Computed values

Ba2CaTe3 (barium calcium telluride) (space group P-3m1, #164)
functional: r2SCAN+rVV10
rms atomic displacement of barium per Cartesian direction at 298 K: 0.108 Å
rms atomic displacement of calcium per Cartesian direction at 298 K: 0.115 Å
rms atomic displacement of tellurium per Cartesian direction at 298 K: 0.108 Å

ScNbO4 (scandium niobium oxide) (space group Pnc2, #30)
functional: r2SCAN
stiffness matrix element C11: 295 GPa
stiffness matrix element C12: 152 GPa
stiffness matrix element C13: 84.7 GPa
stiffness matrix element C22: 273 GPa
stiffness matrix element C23: 141 GPa
stiffness matrix element C33: 226 GPa

Ta-Ru compound TaRu3 (space group P-6m2, #187)
functional: r2SCAN
remark: without LO-TO splitting
ω_max(Γ): 245 1/cm

Mg1 O9 Sb2 Sr3 (space group P-3m1, #164)
functional: r2SCAN
remark: has imaginary modes; without LO-TO splitting
ω_max(Γ): 814 1/cm

FeAl2O4 (space group I41/amd)
functional: HSE06
clamped-ion dielectric permittivity ε(∞): 3.33
refraction index: 1.83
refractive index anisotropy (Δn): 0.045
reflectivity below the band gap: 0.085
αe: 7.07 Å³ per formula unit
experimental value: FeAl2O4 (spinel, Fd-3m): refractive index 1.83 (at 589 nm)

NaVH3BP2O10 (space group C2/c)
functional: r2SCAN+U
remark: has imaginary modes; without LO-TO splitting
ω_max(Γ): 3575 1/cm

ordered ZnTe0.75Se0.25 (space group P-43m, #215)
functional: r2SCAN+rVV10
average linear thermal expansion coefficient at 1000 K: 8.8 ppm/°C
average linear thermal expansion coefficient at 1300 K: 8.8 ppm/°C

δ-RbPbI3
functional: r2SCAN+rVV10 and r2SCAN
strongest infrared line wavenumber: 59 1/cm
band strength A of the most intense IR absorption: 111 km/mol
IR intensity summed over all modes: 420 km/mol
highest longitudinal-optic (LO) polar mode frequency: 124 1/cm

ScInS3 (scandium indium sulfide) (space group Cmc21, #36)
functional: r2SCAN+rVV10
rms atomic displacement of scandium per Cartesian direction at 0 K: 0.049 Å
rms atomic displacement of indium per Cartesian direction at 0 K: 0.043 Å
rms atomic displacement of sulfur per Cartesian direction at 0 K: 0.053 Å

As1 Au1 Ge1 (space group C2, #5), at 300 K
functional: r2SCAN
median phonon group velocity (heat-carrying modes, minimum-κ direction): 1.2 km/s
median relaxation time of heat-carrying phonons along the lowest-κ direction: 120 ps

Sr2CdAs2 (strontium cadmium arsenide) (space group Cmc21, #36), mobile electrons
functional: HSE06 with spin–orbit coupling
thermopower at 900 K for a doping level of 1e+18 cm⁻³: -394 μV/K
thermopower at 900 K for a doping level of 1e+19 cm⁻³: -209 μV/K
thermopower at 900 K for a doping level of 1e+20 cm⁻³: -96 μV/K

InGaIrO6 (indium gallium iridium oxide) (space group P-31c, #163)
functional: r2SCAN
vibrational contribution to the free energy at 50 K: 70 meV atom⁻¹
vibrational contribution to the free energy at 100 K: 69 meV atom⁻¹
vibrational contribution to the free energy at 200 K: 60 meV atom⁻¹
vibrational contribution to the free energy at 298 K: 45 meV atom⁻¹
vibrational contribution to the free energy at 600 K: -37 meV atom⁻¹
vibrational contribution to the free energy at 1000 K: -201 meV atom⁻¹

ordered HfSe1.5S1.5 (space group Pm, #6)
functional: r2SCAN and r2SCAN+rVV10
largest electro-optic tensor element rij: 5.01 pm/V
maximum electro-optic figure of merit n³r: 123 pm/V
maximum electro-optic figure of merit n³r/ε (ε along the field): 12.5 pm/V

Ba2 O5 Se1 (space group I4mm, #107), hole transport
functional: HSE06 with spin–orbit coupling
remark: The holes are so heavy that they may hop rather than move in bands, which the calculation assumes
peak relaxation-time-normalized power factor at 300 K: 9.8 ×10¹⁰ W/(m K² s)
peak relaxation-time-normalized power factor at 600 K: 13 ×10¹⁰ W/(m K² s)
peak relaxation-time-normalized power factor at 900 K: 11 ×10¹⁰ W/(m K² s)

As1 Se3 Tl3 (space group R3m, #160)
functional: r2SCAN and r2SCAN+rVV10
low-frequency dielectric constant: 24
experimental value: static permittivity 26 (microwave measurement at 9.6 GHz)

Cs1 O2 P1 S1 (space group P-1, #2)
functional: r2SCAN+rVV10
Cs a-axis RMS displacement at 298 K: 0.171 Å
b-axis RMS displacement of Cs at 298 K: 0.180 Å
rms vibrational amplitude of cesium in the c direction at 298 K: 0.180 Å
P a-axis RMS displacement at 298 K: 0.140 Å
b-axis RMS displacement of P at 298 K: 0.139 Å
rms vibrational amplitude of phosphorus in the c direction at 298 K: 0.139 Å